Q: What does optB88-vdW give for tetragonal Ti₃TaP₂ in I4mm, tetragonal?
A: The volume is 14.9 Å³ per atom.

Task: estimate the AM05 result for rhombohedral SbAlO₃ in R3m, rhombohedral.
Answer: volume 11.2 Å³ per atom

Q: What does PET-OMat-S (machine-learned potential) give for tetragonal Sn₃Mg in P4/mmm, tetragonal?
A: The volume is 26.3 Å³ per atom.

Task: estimate the WC result for tetragonal KIF in I4/mmm, tetragonal.
Answer: volume 26.6 Å³ per atom

Task: estimate the PBEsol result for cubic Mg₄SiGeO₈ in F4̄3m, cubic ((001)-plane biaxial strain: +0.75%).
Answer: volume 9.8 Å³ per atom

Task: estimate the BEEF-vdW result for tetragonal ordered Si₀.₅Sn₀.₅ in I4̄, tetragonal ((001)-plane biaxial strain: +1.6%).
Answer: volume 28.4 Å³ per atom

Q: What does PET-OMAD-S (machine-learned potential) give for CaAu4Hg2 in I4/mmm?
A: The volume is 20.1 Å³ per atom.

Q: What does r2SCAN give for monoclinic Cu₃NiCo in Cm, monoclinic?
A: The volume is 11.1 Å³ per atom.

Task: estimate the PET-OMat-S (machine-learned potential) result for trigonal Si₅Ge₆C in P3m1, trigonal (uniaxial [0001] strain of +1.5%).
Answer: volume 20.6 Å³ per atom

Task: estimate the r2SCAN result for tetragonal GaNi₆Mg in P4/mmm, tetragonal.
Answer: volume 11.4 Å³ per atom

Q: What does PBEsol give for Sr4Ga6O12S in I-43m (+2.25% biaxial strain in the (001) plane)?
A: The volume is 18.7 Å³ per atom.

Q: What does r2SCAN+rVV10 give for orthorhombic Ge₂Te in Cmcm, orthorhombic?
A: The volume is 27.8 Å³ per atom.

Q: What does rev-vdW-DF2 give for monoclinic ordered GaSe₀.₅S₀.₅ in Cm, monoclinic (uniaxial [100] strain of -3%) (remark: doubtful: it relaxed to a cell whose proportions differ from the given one's by over 8%)?
A: The volume is 23.7 Å³ per atom.

Task: estimate the r2SCAN result for orthorhombic calcium dibromide in Pnma, orthorhombic.
Answer: volume 33.9 Å³ per atom
As measured, CaBr2 (Pnnm) has a volume of 32.74 Å³/atom (diffraction).

Q: What does revTPSS give for tetragonal HfAc₂N₂O₂ in I4/mmm, tetragonal?
A: The volume is 16.4 Å³ per atom.

Q: What does r2SCAN give for tetragonal ordered Cd₀.₅Hg₀.₅O in I4̄2d, tetragonal?
A: The volume is 17.2 Å³ per atom.
Experimentally, Cd0.5Hg0.5O (C2/m) has a volume of 15.04 Å³/atom (diffraction).